Computed values

| Crystal | Space group | Theory | Calculated band-gap energy [eV] | observed |
|---|---|---|---|---|
| monoclinic NaUO(PO4) | C2/c, #15 | HSE06 | 3.54 | - |
| orthorhombic barium tetrafluorostannate (BaSnF4) | Amm2, #38 | HSE06 | 4.27 | - |
| KBaCo2Br8 | P-1 | HSE06 | 0.52 | - |
| monoclinic AgBi2TaO6 | P21/c, #14 | HSE06 | 3.22 | - |
| rhombohedral K2Cd(SeO3)2 | R-3m, #166 | HSE06 | 5.47 | band gap = 4.77 eV (powder, UV-vis diffuse reflectance) |
| tetragonal BaMgP | P4/nmm, #129 | r2SCAN+rVV10 | 0.00 | - |
| tetragonal CsMnSb | P4/nmm, #129 | HSE06 | 1.41 | - |
| NiCo4S8 | F-43m | r²SCAN | 0.00 | - |